Computed values

[SCAN] hexagonal scandium monotelluride (#194): atomic volume = 25.4 Å3/atom; vs observed: volume = 24.71 Å³/atom (293 K, diffraction)